Computed values

Q: What does the RPA on formation and cohesion (on r2SCAN's orbitals) give for Re2SeS3 (P-1)?
A: The RPA atomization energy per atom is 4.96 eV per atom and the formation energy E_f at the RPA level is -0.58 eV per atom.

Q: What does r2SCAN+rVV10 give for HgBiAs (P3m1)?
A: The volumetric mass density is 9.79 g/cm3, the energy relative to the most stable decomposition products is 84 meV per atom, the energy of cohesion is 2.06 eV per atom and the total DOS at the Fermi energy is 0.27 per eV per atom.

Task: estimate the r2SCAN+rVV10 result for the (001) surface of Y3SiTe2 (Immm).
Answer: electron work function 3.19 eV

Task: estimate the r2SCAN result for SeI2 (P42/mnm).
Answer: high-frequency dielectric constant ε_∞ (r2SCAN) 9.61

Q: What does r2SCAN+DMFT at 600 K with a fixed double counting give for Fe5Ga3Ge2 (Cmcm)?
A: The minimum of the magnetic-ion character at the VBM and at the CBM (DMFT, 0 if gapless or if the gap is set by a wide band) is 0.00 % and the DMFT average long-lived local moment per Fe atom is 1.13 μ_B.

Experiment gives TiO (halite type, Fm-3m) a linear thermal expansion coefficient of 9.19 10⁻⁶/K.
Q: What does r2SCAN, quasi-harmonic to first order give for TiO (P-62m)?
A: The average linear CTE at 300 K (r2SCAN) is 6.7 ppm/°C, the mean linear CTE (300–1000 K, r2SCAN) is 8.5 ppm/°C, the r2SCAN Grüneisen parameter γ at 300 K is 1.53 and the r2SCAN thermal pressure coefficient at 300 K is 4.57 MPa/K.

Task: estimate the r2SCAN result for MgRuO4 (P2/c).
Answer: average volume per atom 10.7 Å³/atom

Q: What does r2SCAN+rVV10 give for Na2H4Te2O7 (P-1)?
A: The magnetization M is 0.00 μB per atom.

In experiments on MgSnO3 (phase not stated), the optical gap is 3.38 eV (film, direct allowed, spray-deposited from 1:1 Mg:Sn solution, annealed at 500 C, Tauc plot).
Task: estimate the G0W0 with the Bethe-Salpeter equation (from r2SCAN) result for ilmenite-type MgSnO3 (R-3) (remark: estimated for the indirect exciton, with the direct one at 5.20 eV).
Answer: calculated G0W0+BSE optical gap 4.99 eV

Task: estimate the r2SCAN result for Sr4N2IBr (R-3m).
Answer: shear modulus G 29 GPa and modulus of elasticity in tension 73 GPa

Q: What does r2SCAN give for MnCuGa (Imma)?
A: The magnetization M is 0.00 μB per atom.

Measurements on Fe2O3 (hematite, R-3c) find a density of 5.26 g/cm³ (specific gravity).
Q: What does r2SCAN+U give for β-Fe2O3?
A: The volumetric mass density is 5.07 g/cm3 and the energy relative to the most stable decomposition products is 39 meV per atom.

Experiment gives ZnAs2 (P21/c) a formation enthalpy of -7.6 kcal/mol (298 K).
Task: estimate the r2SCAN+rVV10 result for ZnAs2 (P21/c).
Answer: formation energy per atom -0.20 eV per atom

Measurements on Ta0.6W0.4 (alloy, Im-3m) find a bulk modulus of 237.9 GPa (298 K, ultrasonic pulse superposition).
Q: What does r2SCAN give for Ta3W2 (I4/mmm)?
A: The compression modulus is 242 GPa.

Q: What does r2SCAN give for YZr4N4 (I4/m)?
A: The formation energy per atom is -1.74 eV per atom.

Q: What does diffusion Monte Carlo on cohesion (with LDA's fixed nodes) give for Ca3(TeO3)2Br2 (C2/m)?
A: The DMC atomization energy per atom is 4.40 eV per atom.

Q: What does r2SCAN give for ZrFe6Sn6 (P6/mmm)?
A: The average volume per atom is 17.1 Å³/atom.

Q: What does the RPA on formation and cohesion (on r2SCAN's orbitals) give for YZn10Al2 (Fmmm)?
A: The RPA atomization energy per atom is 1.84 eV per atom and the formation energy E_f at the RPA level is -0.17 eV per atom.

Task: estimate the spin-polarised G0W0@HSE06 result for V4O7F5 (P1).
Answer: onset of empty d states above E_C in HSE06-based G0W0 0.00 eV

Q: What does r2SCAN give for antiperovskite Mn3SnN (Pm-3m)?
A: The average volume per atom is 13.7 Å³/atom.

Q: What does derived from the RPA on a second structure type (on r2SCAN's orbitals) give for wurtzite GaP (P63mc)?
A: The absolute RPA energy difference from the rock-salt structure is 485 meV per atom.

Q: What does r2SCAN give for Cu2HgGeSe2S2 (Fmm2)?
A: The volumetric mass density is 6.01 g/cm3 and the energy of cohesion is 3.22 eV per atom.

In experiments on KAsO2 (Pbcm), the volume is 18.03 Å³/atom (diffraction).
Q: What does r2SCAN give for KAsO2 (Cc)?
A: The average volume per atom is 17.8 Å³/atom.

Task: estimate the r2SCAN+U result for CaCrO(PO4) (C2/c).
Answer: shear modulus G 54 GPa and modulus of elasticity in tension 143 GPa

As measured, Zr2S3 (cubic) has a density of 4.29 g/cm³ (theoretical density).
Task: estimate the r2SCAN result for Zr2S3 (P21/m) (no spin).
Answer: volumetric mass density 4.49 g/cm3, energy of cohesion 5.92 eV per atom and total DOS at the Fermi energy 0.309 per eV per atom

Q: What does r2SCAN give for ThHg2Sn (Fm-3m)?
A: The volumetric mass density is 12.23 g/cm3, the energy relative to the most stable decomposition products is 148 meV per atom, the energy of cohesion is 2.76 eV per atom and the total DOS at the Fermi energy is 0.42 per eV per atom.

Task: estimate the r2SCAN result for SrO3 (Aea2).
Answer: average volume per atom 14.2 Å³/atom

Q: What does r2SCAN give for BeCdSi2As4 (I-4)?
A: The magnetization M is 0.00 μB per atom.

Q: What does G0W0@r2SCAN give for HfSiO4 (I41/amd)?
A: The calculated minimum direct gap minus fundamental gap from G0W0, excluding exciton binding is 0.37 eV.

Q: What does HSE06 give for SrV3O7 (Pmmn)?
A: The calculated electronic band gap is 3.83 eV.

Task: estimate the HSE06 result for SbB3O6 (C2).
Answer: calculated electronic band gap 5.25 eV

In experiments on Mn2O3 (Ia-3), the bulk modulus is 169.1 GPa (powder, synchrotron X-ray diffraction in a diamond anvil cell).
Task: estimate the r2SCAN+U result for Mn2O3 (Pbca).
Answer: compression modulus 175 GPa